DFT results

Formula	Space group	System	experimental value	Functional	Remark	ω_max(Γ) [cm^-1]
ScAlSi	Cmcm	-	-	HSE06	without LO-TO splitting	400
scheelite-type rubidium pertechnetate	-	-	-	PET-OMAD-S (machine-learned potential)	without LO-TO splitting	923
MgZrIrCo	F-43m	-	-	HSE12	without LO-TO splitting	321
GaB4P4Sb	I-4	-	-	PET-OMAD-S (machine-learned potential)	without LO-TO splitting	730
Mn2RuC6As6	P-31m	-	-	PBEsol	without LO-TO splitting	1074
CdSc3N	Pm-3m	on the lattice of MgSc3N	-	PBEsol	without LO-TO splitting	407
VZn3	P63/mmc	-	-	PBEsol	without LO-TO splitting	288
FeTaF6	Fm-3m	-	-	PBEsol	without LO-TO splitting	581
lanthanum niobate (LaNbO4)	P2/c	-	LaNbO4 (monoclinic fergusonite, C2/c): highest zone-centre phonon 803.4 cm⁻¹ (powder, 300 K, Raman spectroscopy)	r2SCAN	without LO-TO splitting	788
CsRbMg3SiAs4	P2	-	-	r2SCAN	without LO-TO splitting	379
CuBi2VO6	C2/m	on the lattice of CuBi2MnO6	-	r2SCAN	doubtful: a control may not isolate what it is meant to, or may not be quite as described; without LO-TO splitting	701
Be2PN3	Cmc21	+0.75% uniaxial strain along [001]	-	r2SCAN	without LO-TO splitting	1023
Sc5Rh	C2/m	-	-	r2SCAN	without LO-TO splitting	253
Zn2Al	Cmmm	-	-	PBEsol	without LO-TO splitting	262
TiAuAl	Immm	-	-	MACE-MPA-0 (machine-learned potential)	without LO-TO splitting	303
AgCuAl6	Fm-3m	-	-	LDA	without LO-TO splitting	364
Al3P2As	Pmm2	-	-	PBEsol	without LO-TO splitting	446
HfNi2Si2	I4/mmm	-	-	PBEsol	without LO-TO splitting	518
K2HfTeO6	Fm-3m	-	-	r2SCAN	without LO-TO splitting	849
lead antimonate (Pb2Sb2O7)	C2/m	on the lattice of Ca2Sb2O7	-	PBEsol	without LO-TO splitting	861
CdHg3Te4	R3m	at 1.5 GPa	-	PET-MAD-S 1.6 (machine-learned potential)	without LO-TO splitting	155
Pb7SnSe8	Fm-3m	-	-	r2SCAN	without LO-TO splitting	146
TaNb3Ni2	Amm2	-	-	r2SCAN	without LO-TO splitting	255
RbCl2	I4/mmm	-	-	PBEsol+D3(BJ)	without LO-TO splitting	354
RuSn2	I4/mcm	+1.6% biaxial strain in the (100) plane, other dimensions held	-	PET-OMat-S (machine-learned potential)	without LO-TO splitting	197
TiMnTe4	P-3m1	at 2 GPa	-	r2SCAN+rVV10	without LO-TO splitting	284
AuGa	Pnma	-	-	PBEsol	without LO-TO splitting	203
Ba2CaScSb2	P-4m2	-	-	PBEsol	without LO-TO splitting	213
Li7TaO6	R3	-1.2% uniaxial strain along [0001]	-	r2SCAN	without LO-TO splitting	761
RaAl2H6	R3m	-	-	r2SCAN	without LO-TO splitting	1778
Li2TaBiO6	R3	-	-	SevenNet-l3i5+D3(BJ) (machine-learned potential)	without LO-TO splitting	770
Zr2PbGeS6Se2	Cm	+1% biaxial strain in the (100) plane	-	r2SCAN+D3(BJ)	without LO-TO splitting	534